{"formula": "B3N2P", "sg": "Cm, monoclinic", "xc": "DFT (PBEsol)", "E_form [eV per atom]": -0.6}
{"formula": "BiSbTe3", "sg": "P21/m, monoclinic", "xc": "PET-OMAD-S+D3(BJ) (machine-learned potential)", "volume per atom [Å^3/atom]": 31}
{"formula": "WZrSiN", "sg": "R3m, rhombohedral", "case": "at 15 GPa", "xc": "r2SCAN+SOC", "density of states N(E) averaged over approximately EF ± 0.2 eV [states/eV per atom]": 0.529, "Fermi velocity averaged over the Fermi surface [10⁵ m/s]": 3.955}
{"formula": "Li6PBi", "sg": "P-6m2", "case": "-0.75% biaxial strain in the (0001) plane", "xc": "DFT (PBE)", "lowest Γ-point phonon frequency excluding acoustic modes (imaginary reported as negative) [cm^-1]": 79.78}
{"formula": "GdNaO2", "sg": "I41/amd, tetragonal", "case": "+2% biaxial strain in the (001) plane", "xc": "DFT (PBE)", "lowest Γ-point phonon frequency excluding acoustic modes (imaginary reported as negative) [cm^-1]": 84.21}
{"formula": "CdI2-type SnSe2", "case": "+5.4% shear strain between [1-100] and [0001]", "xc": "r2SCAN+D3(BJ)", "lowest Γ-point phonon frequency excluding acoustic modes (imaginary reported as negative) [cm^-1]": 120.6}
{"formula": "cubic SrSnO3", "sg": "Pm-3m", "case": "-1% uniaxial strain along [001]", "xc": "DFT (PBE)", "lowest Γ-point phonon frequency excluding acoustic modes (imaginary reported as negative) [cm^-1]": 54.39, "average ε∞": 4.384, "orientationally averaged refractive index in the long-wavelength limit": 2.094}
{"formula": "cubic K2SiF6", "sg": "Fm-3m", "case": "+1.5% uniaxial strain along [111]", "xc": "DFT (PBEsol)", "a-axis length [Å]": 8.108, "crystallographic density Dx [g/cc]": 2.745, "average nearest-neighbor distance [Å]": 1.963, "minimum first-shell distance around K [Å]": 2.868, "longest K–neighbour distance in the first coordination sphere [Å]": 2.907, "avg. transverse strain εT [%]": -0.394, "measured": "unstrained K2SiF6 (Fm-3m): a = 8.134 Å; unstrained K2SiF6 (hieratite, Fm-3m): density = 2.67 g/cm³"}
{"formula": "CaRb2H2Cl2", "sg": "P4/mmm, tetragonal", "xc": "PET-MAD-S 1.6+D3(BJ) (machine-learned potential)", "E_form [eV per atom]": -1.5}
{"formula": "HgCd4S4Se", "sg": "I-4m2", "xc": "PET-OMAD-S (machine-learned potential)", "volume per atom [Å^3/atom]": 25}
{"formula": "Sr3Ti2NbO9", "sg": "P4/mmm", "xc": "SevenNet-l3i5 (machine-learned potential)", "arithmetic mean of the Voigt and Reuss shear moduli [GPa]": 83.93, "VRH Young's modulus [GPa]": 214.2, "single-crystal elastic constant C11 [GPa]": 298.3, "single-crystal elastic constant C12 [GPa]": 95.41, "single-crystal elastic constant C13 [GPa]": 91.81, "single-crystal elastic constant C33 [GPa]": 282.1}
{"formula": "BN", "sg": "P-6m2, hexagonal", "case": "+3% uniaxial strain along [11-20]", "xc": "rev-vdW-DF2", "avg. transverse strain εT [%]": -0.336}
{"formula": "SrCaO2", "sg": "R-3m", "xc": "DFT-LDA", "computed band gap [eV]": 3.1}
{"formula": "Ru2PbSrO6", "sg": "Pmma, orthorhombic", "case": "Pmma order with 33% unlike pairs", "xc": "MACE-MPA-0 (machine-learned potential)", "volume per atom [Å^3/atom]": 13}
{"formula": "ZrHfN2", "sg": "P-6m2, hexagonal", "case": "P-6m2 order with 25% unlike pairs", "xc": "DFT (PBEsol)", "a-axis length [Å]": 3.142, "c-axis lattice parameter [Å]": 21.65, "crystallographic density Dx [g/cc]": 10.69, "average nearest-neighbor distance [Å]": 2.256}
{"formula": "W", "xc": "PET-MAD-S 1.6 (machine-learned potential)", "bulk modulus K [GPa]": 234, "measured": "bulk modulus = 299 GPa (single crystal, from elastic constants)"}
{"formula": "NiCO3", "sg": "R-3c", "xc": "DFT (PBEsol)", "remark": "doubtful", "hole conductivity effective mass (directional harmonic mean) [mₑ]": 3.078}
{"formula": "B4P3N", "sg": "P-43m, cubic", "xc": "DFT (PBE)", "single-crystal elastic constant C44 [GPa]": 206.0, "Poisson's ratio νH in the Hill approximation": 0.132, "estimated Vickers hardness (empirical correlation) [GPa]": 27.50, "polycrystalline longitudinal sound velocity [km/s]": 11.86, "transverse sound velocity vt of the polycrystalline aggregate [km/s]": 7.724, "ΘD (elastic) [K]": 1162}
{"formula": "Al2Nb5C3", "sg": "R-3m, rhombohedral", "xc": "PET-OMAD-S (machine-learned potential)", "arithmetic mean of the Voigt and Reuss shear moduli [GPa]": 110.6, "VRH Young's modulus [GPa]": 273.4, "single-crystal elastic constant C11 [GPa]": 299.2, "single-crystal elastic constant C12 [GPa]": 87.24, "single-crystal elastic constant C13 [GPa]": 120.6, "single-crystal elastic constant C33 [GPa]": 301.8}
{"formula": "ZnHgCd2S4", "sg": "P3m1, trigonal", "case": "P3m1 order with 30% unlike pairs", "xc": "PET-OMAD-S+D3(BJ) (machine-learned potential)", "bulk modulus K [GPa]": 67}
{"formula": "Hg4S3Te", "sg": "I-42m, tetragonal", "case": "I-42m order", "xc": "SevenNet-l3i5 (machine-learned potential)", "E_form [eV per atom]": -0.1}
{"formula": "NiFeSb", "sg": "F-43m", "xc": "AM05", "remark": "not the ground state", "volume per atom [Å^3/atom]": 16}
{"formula": "Sn3SiO8", "sg": "R-3", "xc": "DFT (PBEsol)", "total (electronic + ionic) dielectric constant": 27}
{"formula": "Ge2Y2Te5", "sg": "P-3m1, trigonal", "xc": "r2SCAN+rVV10", "me* [mₑ]": 0.72}
{"formula": "PdPt3", "sg": "Cmmm, orthorhombic", "xc": "revPBE", "remark": "doubtful: it includes the strain energy of another functional's geometry", "E_form [eV per atom]": 0.0}
{"formula": "CoMnSe", "sg": "F-43m, cubic", "xc": "SevenNet-l3i5 (machine-learned potential)", "E_form [eV per atom]": -0.1}
{"formula": "B8 MgTe", "xc": "DFT (PBEsol)", "lowest Γ-point phonon frequency excluding acoustic modes (imaginary reported as negative) [cm^-1]": 94.09, "average ε∞": 9.041, "orientationally averaged refractive index in the long-wavelength limit": 3.007}
{"formula": "InC", "sg": "P63/mmc, hexagonal", "xc": "vdW-DF2", "remark": "doubtful: it relaxed to a cell whose proportions differ from the given one's by over 8%", "lowest Γ-point phonon frequency excluding acoustic modes (imaginary reported as negative) [cm^-1]": -100.7}
{"formula": "CuAu-I-type Ga2SbAs", "case": "+3.38% shear strain between [110] and [001]", "xc": "DFT (PBE)", "average nearest-neighbor distance [Å]": 2.552, "minimum first-shell distance around Ga [Å]": 2.523, "longest Ga–neighbour distance in the first coordination sphere [Å]": 2.666}
{"formula": "BPO4", "sg": "I222", "case": "-1.5% uniaxial strain along [100]", "xc": "HSE06@PBE", "computed band gap [eV]": 8.1}
{"formula": "Al2GaYN4", "sg": "C2/m, monoclinic", "case": "+0.5% uniaxial strain along [100]", "xc": "DFT (PBEsol)", "me* [mₑ]": 0.44}
{"formula": "Al2CuNi", "sg": "Imm2, orthorhombic", "xc": "MS2", "density of states N(E) averaged over approximately EF ± 0.2 eV [states/eV per atom]": 0.381, "Fermi velocity averaged over the Fermi surface [10⁵ m/s]": 6.640}